v2-sregTM run on YNi3B2 (P6/mmm), cell parameters taken from YRh3B2 finished: density of states within about 0.2 eV of the Fermi level = 0.694 states/eV per atom, largest spin moment on one atom = 0.000 μB
SevenNet-l3i5+D3(BJ) (machine-learned potential) run on Cu2ZnGeS2Te2 (C2), +2.4% (001) biaxial strain finished: energy relative to the unstrained cell = 6.168 meV/atom, mean in-plane stress, positive in tension = 1.830 GPa
HSE06 run on Pt2Ni3Pb4 (P3m1) finished: volume = 18.8 Å³ per atom
HSE06+D3(BJ) run on C2H6Se6 (P2_1/c), 6 GPa finished: volume = 13.1 Å³ per atom
PBEsol run on La3CuZrS7 (P6_3), -1.2% (10-10) biaxial strain (remark: doubtful) finished: mean electron mass = 0.83 electron masses
mBEEF run on ordered Li2PdGa0.5Al0.5 (P-6m2) (remark: doubtful: it includes the strain energy of another functional's geometry) finished: energy of formation = -0.53 eV per atom
PBEsol run on Hf5W2 (R-3m) finished: volume = 19.4 Å³ per atom
HSE06 run on RuCo2Pt5Ni2 (P2/m) (remark: doubtful) finished: volume = 14.1 Å³ per atom
PBE+U run on TlPVO4 (C2/c) finished: largest spin moment on one atom = 2.700 μB
PBEsol run on ordered In0.6Ga0.4Sb (I-4m2), [110], [001] shear strain component = +3% finished: calculated band gap = 0.00 eV
r²SCAN+SOC run on CmPd3 (Pm-3m) finished: net moment = 0.00 μB per atom
r2SCAN run on Nb2Mo3N5 (P-6m2) finished: density of states within about 0.2 eV of the Fermi level = 0.418 states/eV per atom
MACE-MPA-0 (machine-learned potential) run on Ru2Pt4CoCu (C222) (remark: without LO-TO splitting) finished: top optical phonon = 208 cm⁻¹
HSE06 run on TaRh (Pmma) finished: volume = 15.5 Å³ per atom
LDA run on TaRhCoPt (Pmmm), +1% uniaxial strain along [001] finished: volume = 13.5 Å³ per atom
PBEsol run on NbNi2 (Fd-3m), +0.8% (001) biaxial strain finished: volume = 12.6 Å³ per atom
PBEsol run on LiMnAs (P4/nmm), +1% (100) biaxial strain finished: lattice constant c = 6.099 Å, density = 4.478 g/cm³, mean distance to the nearest neighbour = 2.520 Å, shortest distance from Mn to its first shell of neighbours = 2.473 Å, longest distance from Mn to its first shell of neighbours = 2.481 Å, strain normal to the (100) plane = -0.551 % [observed: unstrained LiMnAs (LiMnP type, P4/nmm): density 4.02 g/cm³ (measured density); unstrained LiMnAs (P4/nmm): a = 4.263, c = 6.179 Å (neutron powder diffraction)]
PET-MAD-S 1.6 (machine-learned potential) run on Cs2PdF6 (Fm-3m) finished: bulk modulus = 18 GPa
r2SCAN run on Hf3V4N7 (C2/m) finished: volume = 10.2 Å³ per atom
r²SCAN+SOC run on FePt6Cu (P4/mmm) finished: net moment = 0.56 μB per atom [observed: FePt6Cu (alloy, Pm-3m): saturation moment per atom 0.5125 μB (5 K, SQUID magnetization at 5 T)]
PET-OMat-S (machine-learned potential) run on Ti2VMoC4 (C2/m) finished: bulk modulus = 278 GPa
r2SCAN run on Sr4Ca2SnGeSe8 (C2/m), +3.6% shear strain between [001] and [010] (remark: doubtful) finished: hole mass (harmonic mean over directions) = 0.766 m_e
HSE06 run on Mg2CuGaSe4 (I-4), 2 GPa finished: change in volume = -3.253 %
MEAM (force field) run on Mn5Co (Amm2) finished: lowest optical phonon at the zone centre (negative if imaginary) = 76.08 cm⁻¹
r2SCAN run on Ba2FePtO6 (Fm-3m) finished: volume = 13.0 Å³ per atom
MGGAC run on Se3Te2 (Cc), +3.6% biaxial strain in the (001) plane, other dimensions held finished: mean electron mass = 0.58 electron masses
MACE-MPA-0 (machine-learned potential) run on Zr3V2C3N2 (I4/mmm) finished: lowest optical phonon at the zone centre (negative if imaginary) = 100.4 cm⁻¹
HSE06 run on Ti4NiAg (P4/mmm), -2% (110) biaxial strain finished: volume = 15.5 Å³ per atom
HSE06 run on RaSb2O6 (P-31m), +3% (0001) biaxial strain finished: calculated band gap = 3.96 eV
r²SCAN-L run on Hf2CN (Pmm2) finished: volume = 12.0 Å³ per atom
HSE06+D3(BJ) run on C6H3F5O3Se (P-1), 1 GPa (remark: without LO-TO splitting) finished: top optical phonon = 3432 cm⁻¹
vdW-DF-C09 run on Zr2Rh4NiPd (Cmmm) (remark: doubtful: it includes the strain energy of another functional's geometry) finished: energy of formation = -0.68 eV per atom